Simulation summary

Q: What does DFT-r2SCAN give for BN (Fmm2)?
A: The calculated energy gap is 3.92 eV.
Experimentally, BN (phase not stated) has a band gap of 6.4 eV (300 K, indirect).

Task: estimate the optB86b-vdW result for rutile SnO2(001) (P42/mnm, No. 136) (8.1 Å thick film).
Answer: EA 6.18 eV
Experiment gives SnO2 (P42/mnm) an electron affinity of 4.45 eV.

Q: What does MACE-MPA-0 (machine-learned potential) give for a substitutional O impurity at the N site (O_N) (next to 1 Ge and 3 Si) in GeSi2N4 (Imma, No. 74) (substituted fraction x = 1/16)?
A: The substitutional energy is -1.77 eV.

Q: What does DFT-PBEsol give for TiNbGe2Si2(100) (C2, No. 5) (4.3 Å thick film)?
A: The electron work function is 4.41 eV.

Q: What does PW91 give for In2Ga(010) (Fmmm, No. 69) (9.5 Å thick film)?
A: The electron work function is 3.79 eV.

Task: estimate the DFT-PBEsol result for a neutral Ge monovacancy (V_Ge) (site 3 of 3) in ordered Ge1.5Si1.5N4 (Pm, No. 6) (supercell of 28 atoms) (remark: doubtful).
Answer: largest single-site spin moment (m_max) 0.648 μ_B

Q: What does DFT-PBEsol give for L12 PtAu3(111) (4.7 Å thick film)?
A: The surface energy σ is 1.25 J/m².

Task: estimate the DFT-r2SCAN result for P substituting for Ge in SnGe (P63mc) (12.5% P).
Answer: lattice parameter a 4.330 Å, lattice parameter c 7.078 Å, ⟨dNN⟩ (dopant site, 4-fold coordination) 2.649 Å and atomic volume change ΔΩ/Ω0 -0.347 %

Task: estimate the PBE+D3(BJ) result for an atomically thin sheet of β-InSe (2-layer stack).
Answer: electron effective mass m* 0.16 m_e

Task: estimate the DFT-PBEsol result for PtNiGeSi(010) (Pmc21, No. 26) (18.0 Å thick film).
Answer: electron work function 4.61 eV

Task: estimate the HSE06@PBE result for Na2PdC2 (P-3m1, No. 164).
Answer: calculated lowest direct band-gap energy E_dir 1.830 eV
In the lab, it shows a smallest direct gap of 2.09 eV (powder, diffuse reflectance).

Task: estimate the PBEsol+D3(BJ) result for dhcp Al(0001) (16.5 Å thick film).
Answer: electronic density of states near the Fermi level (within about 0.2 eV) 0.418 states/eV per atom

Q: What does WC give for Ni6InAs (P4/mmm, No. 123)?
A: The electronic density of states near the Fermi level (within about 0.4 eV) is 0.784 states/eV per atom.

Task: estimate the DFT (LDA) result for ordered Ta0.25Nb0.75AsP (Cm, No. 8).
Answer: electronic density of states near the Fermi level (within about 0.4 eV) 0.145 states/eV per atom

Q: What does DFT-PBEsol give for LaIrP(110) (I41md, No. 109) (5.8 Å thick film)?
A: The electronic density of states near the Fermi level (within about 0.2 eV) is 0.481 states/eV per atom.

Q: What does DFT (LDA) give for Ta2NbSi6(001) (C222, No. 21) (19.7 Å thick film)?
A: The electronic density of states near the Fermi level (within about 0.2 eV) is 0.568 states/eV per atom.

Q: What does revPBE give for MnVN2(11-20) (R-3m, No. 166) (7.2 Å thick film)?
A: The magnetization M is 0.80 μB per atom.

Q: What does PBE+D3 give for CsK3Pb2O6 (Pm)?
A: The electron effective mass m* is 0.45 m_e.

Task: estimate the PBEsol+D3 result for ordered InP0.5As0.5(11-20) (R3m, No. 160) (10.7 Å thick film).
Answer: EA 4.28 eV

Task: estimate the r²SCAN+rVV10 result for O3-type NaCrS2(11-20) (5.3 Å thick film).
Answer: largest single-site spin moment (m_max) 2.853 μ_B

Task: estimate the DFT-HSE06 result for TiV3O8 (P2/m).
Answer: largest single-site spin moment (m_max) 0.872 μ_B

Task: estimate the DFT-r2SCAN result for alpha-cristobalite GeO2 (P41212, No. 92).
Answer: electron effective mass m* 0.45 m_e

Task: estimate the HSE03 result for CaZnO2(11-20) (R-3m, No. 166) (8.0 Å thick film).
Answer: EA 2.10 eV

Q: What does DFT-PBE give for Zn2CdS3 (Cmc21, No. 36)?
A: The volume per atom is 22.0 Å^3/atom.

Q: What does MEAM (force field) give for L11 CoPt(11-20) (6.8 Å thick film)?
A: The surface energy σ is 2.30 J/m².

Task: estimate the DFT-PBE result for LuCoMnSi2 (I-4m2, No. 119).
Answer: C13 112.7 GPa, C33 183.6 GPa, C44 85.25 GPa and largest single-site spin moment (m_max) 1.721 μ_B

Q: What does DFT-PBEsol give for the (11-20) surface of LiBiO3 (R-3c) (10.9 Å film) (remark: doubtful: it includes the strain energy of another functional's geometry)?
A: The surface energy σ is 1.22 J/m².

Q: What does DFT-r2SCAN give for SiGe (Fm-3m)?
A: The electronic density of states near the Fermi level (within about 0.4 eV) is 0.520 states/eV per atom.

Task: estimate the PET-OMat-S (machine-learned potential) result for ordered In1.5Ga0.5NAs (Pm, No. 6).
Answer: bulk modulus 76 GPa

Q: What does DFT (LDA) give for FeTeS (P21/c) (remark: doubtful)?
A: The electronic density of states near the Fermi level (within about 0.4 eV) is 0.553 states/eV per atom.

Q: What does DFT-PBE give for a neutral Rb monovacancy (V_Rb) in RbLi2CaSe4 (Cm, No. 8) (32-atom host supercell, chemical potentials taken from the elemental phases) (remark: doubtful: it includes the strain energy of another functional's geometry)?
A: The E_form is 2.68 eV.

Q: What does DFT-PBE give for a thin (111)-oriented layer of Cu (about 8 Å thick, with gold in place of the outermost copper)?
A: The average nearest-neighbor distance ⟨dNN⟩ is 2.551 Å, the z_max − z_min of the atomic positions is 6.947 Å and the distance from a substituted site to the nearest host atom in the film is 2.860 Å.